DFT results

cubic SbNa3 [Fm-3m] / r²SCAN / cell volume per atom 25.8 Å³ per atom [expt.: SbNa3 (P63/mmc): volume 29.48 Å³/atom (diffraction)]